- MoB2 [P63/mmc]: DFT (r2SCAN) length of lattice vector a 3.013 angstrom, lattice constant c 13.93 angstrom
- HgCdZn2S4 [P3m1], Al substituting for Zn (site 2 of 2), 1 in 8: DFT-PBEsol length of lattice vector a 3.953 angstrom, lattice constant c 13.18 angstrom, average nearest-neighbor distance at the 4-coordinate dopant site 2.325 angstrom, volume change per atom 1.372 %
- VNbO4 [No. 22]: DFT (r2SCAN) length of lattice vector a 5.485 angstrom, lattice constant b 5.486 angstrom, lattice constant c 9.697 angstrom, ρ 4.731 g/cc, average nearest-neighbor distance 1.978 angstrom, average distance from Nb to its 6 nearest neighbors 1.983 angstrom
- ordered Mg0.5Zn0.5O [No. 115], gallium-for-zinc substitution (Ga_Zn), 10% Ga-doped: DFT-PBEsol length of lattice vector a 3.251 angstrom, lattice constant c 4.508 angstrom, average nearest-neighbor distance at the 4-coordinate dopant site 1.887 angstrom, volume change per atom 0.761 %
- Ga2S2Te [No. 109]: DFT-PBEsol length of lattice vector a 7.079 angstrom, lattice constant c 10.15 angstrom
- SnSiS2Se2 [No. 5], aluminum-for-silicon substitution (Al_Si), +3% biaxial strain in the (001) plane ({110} in the parent tetragonal cell), 1/5 doping: DFT-PBEsol length of lattice vector a 8.011 angstrom, lattice constant b 9.732 angstrom, lattice constant c 5.689 angstrom, average nearest-neighbor distance at the 4-coordinate dopant site 2.325 angstrom, volume change per atom -0.301 %
- K2TaNbO6 [No. 123], zirconium-for-tantalum substitution (Zr_Ta), substituted fraction x = 1/4: DFT (LDA) length of lattice vector a 3.982 angstrom, lattice constant c 7.965 angstrom, average nearest-neighbor distance at the 6-coordinate dopant site 2.060 angstrom, volume change per atom 1.718 %
- PtCu2 [No. 71]: DFT-PBE length of lattice vector a 2.729 angstrom, lattice constant b 3.666 angstrom, lattice constant c 7.960 angstrom
- Ta2W2TiC5 [No. 139]: DFT-PBEsol length of lattice vector a 3.098 angstrom, lattice constant c 21.80 angstrom, ρ 13.29 g/cc, average nearest-neighbor distance 2.143 angstrom, shortest interatomic contact 2.090 angstrom
- rock-salt NaBr: DFT-PBEsol length of lattice vector a 5.934 angstrom, ρ 3.270 g/cc, average nearest-neighbor distance 2.967 angstrom, average distance from Br to its 6 nearest neighbors 2.967 angstrom; vs experimental value: a = 5.97 Å, density = 3.2 g/cm³ (NaCl structure)
- Zr3WRu2Si3 [No. 38], hafnium-for-zirconium substitution (Hf_Zr) (site 1 of 2), 11.1% Hf-doped: DFT-PBEsol length of lattice vector a 3.498 angstrom, lattice constant b 11.77 angstrom, lattice constant c 6.899 angstrom, average nearest-neighbor distance at the 11-coordinate dopant site 2.857 angstrom, volume change per atom -0.265 %
- Cd4SSe2Te [No. 6]: DFT-PBEsol length of lattice vector a 7.058 angstrom, lattice constant b 4.324 angstrom, lattice constant c 7.497 angstrom
- CaFeCoP2 [No. 119]: DFT-PBE length of lattice vector a 3.789 angstrom, lattice constant c 9.974 angstrom, ρ 5.028 g/cc, average nearest-neighbor distance 2.373 angstrom, shortest interatomic contact 2.216 angstrom
- Cd2SeTe [R3m]: DFT-PBE length of lattice vector a 4.533 angstrom, lattice constant c 22.20 angstrom, ρ 5.439 g/cc, average nearest-neighbor distance 2.730 angstrom, average distance from Te to its 4 nearest neighbors 2.833 angstrom
- ordered MnS0.5Se0.5 [No. 12], bromine-for-selenium substitution (Br_Se), +3.6% biaxial strain in the (11-20) plane (cubic {110}), 1 in 9 substituted: DFT-PBEsol (remark: not the ground state) length of lattice vector a 6.426 angstrom, lattice constant b 3.532 angstrom, lattice constant c 6.445 angstrom, average nearest-neighbor distance at the 6-coordinate dopant site 2.781 angstrom, volume change per atom 0.551 %
- sillimanite (Al2SiO5) [Pnma], F substituting for O (next to 1 Si), 1 in 20: DFT (r2SCAN) length of lattice vector a 7.715 angstrom, lattice constant b 5.831 angstrom, lattice constant c 7.561 angstrom, d_avg (doped site to nearest atom) 1.759 angstrom, volume change per atom 2.541 %
- HfZrCN [P3m1]: DFT-PBEsol length of lattice vector a 3.187 angstrom, lattice constant c 5.481 angstrom, ρ 10.19 g/cc, average nearest-neighbor distance 2.283 angstrom, average distance from Zr to its 6 nearest neighbors 2.306 angstrom
- BiSb3Se3Te3 [Cm], Cl substituting for Se (next to 6 Sb), 1 in 9: PBE+D3(BJ) length of lattice vector a 7.397 angstrom, lattice constant b 4.211 angstrom, lattice constant c 19.04 angstrom, average nearest-neighbor distance at the 6-coordinate dopant site 3.088 angstrom, volume change per atom 0.718 %
- Hf2TaNbC4 [No. 12]: DFT (r2SCAN) length of lattice vector a 21.13 angstrom, lattice constant b 3.213 angstrom, lattice constant c 5.568 angstrom
- Pb2WO5 [No. 12], antimony-for-lead substitution (Sb_Pb) (5-fold site), 12.5% Sb-doped: DFT-PBEsol (remark: doubtful) length of lattice vector a 14.09 angstrom
- LaBC [No. 107], calcium-for-lanthanum substitution (Ca_La), substituted fraction x = 1/8: DFT (r2SCAN) length of lattice vector a 4.056 angstrom, lattice constant c 6.841 angstrom, average nearest-neighbor distance at the 10-coordinate dopant site 2.922 angstrom, volume change per atom -1.431 %
- cubic perovskite CsCdBr3 [No. 221], gold-for-cadmium substitution (Au_Cd), 25% Au-doped: DFT (r2SCAN) length of lattice vector a 5.574 angstrom, average nearest-neighbor distance at the 6-coordinate dopant site 2.766 angstrom, volume change per atom 1.536 %
- PdNi3Ge2Si2 [No. 6], bismuth-for-germanium substitution (Bi_Ge) (next to 2 Ge, 4 Ni and 2 Pd), 25% Bi-doped: DFT-PBE length of lattice vector a 5.386 angstrom, lattice constant b 3.529 angstrom, lattice constant c 6.151 angstrom, average nearest-neighbor distance at the 8-coordinate dopant site 2.804 angstrom, volume change per atom 6.441 %
- Hf2CN [No. 166], biaxial ε_∥ = -0.5% in (0001) ∥ {111}_cubic: DFT-PBEsol length of lattice vector a 3.206 angstrom, lattice constant c 31.59 angstrom
- FeB-type TiSi [No. 62]: DFT-PBE length of lattice vector a 6.531 angstrom, lattice constant b 3.650 angstrom, lattice constant c 5.008 angstrom; vs experimental value: a = 6.55, b = 3.64, c = 4.99 Å (published cell of synthetic TiSi, on the paper's own axes)
- SbSBr [No. 62], lead-for-antimony substitution (Pb_Sb), 25% Pb-doped: PBE+D3(BJ) length of lattice vector a 8.431 angstrom, lattice constant b 3.887 angstrom, lattice constant c 9.701 angstrom, average nearest-neighbor distance at the 5-coordinate dopant site 2.947 angstrom, volume change per atom 1.682 %
- MgZnSi2O6 [No. 146], vanadium-for-silicon substitution (site 1 of 2), 12.5% V-doped: DFT-PBEsol length of lattice vector a 4.788 angstrom, lattice constant c 13.69 angstrom, average nearest-neighbor distance at the 6-coordinate dopant site 1.911 angstrom, volume change per atom 1.532 %
- TiNbMo2 [No. 12]: DFT-PBE length of lattice vector a 5.632 angstrom, lattice constant b 8.830 angstrom, lattice constant c 2.827 angstrom
- Li3AgCl4 [No. 166]: DFT-PBEsol length of lattice vector a 3.643 angstrom, lattice constant c 36.38 angstrom, ρ 3.223 g/cc, average nearest-neighbor distance 2.572 angstrom, average distance from Li to its 6 nearest neighbors 2.553 angstrom
- Y3Sc2InN6 [No. 8]: DFT-PBEsol length of lattice vector a 14.62 angstrom, lattice constant b 3.322 angstrom, lattice constant c 6.595 angstrom, ρ 5.910 g/cc, average nearest-neighbor distance 2.292 angstrom, angle β between the conventional lattice vectors a and c 102.9 °
- MoSTe [P3m1]: PBE+D3(BJ) length of lattice vector a 3.318 angstrom, lattice constant c 25.70 angstrom
- 4H(b)-TaSe2: r²SCAN+D3(BJ) length of lattice vector a 3.469 angstrom, lattice constant c 25.22 angstrom, ρ 8.563 g/cc, average nearest-neighbor distance 2.592 angstrom, average interlayer spacing 6.304 angstrom; vs experimental value: a = 3.46, c = 25.188 Å (4Hb); TaSe2 (2H, P63/mmc): density = 8.66 g/cm³